ZrSi2-type HfGe2 | HSE06 hybrid DFT | mean atomic volume: 18 Å³ per atom; vs experiment: volume 18.03 Å³/atom (diffraction)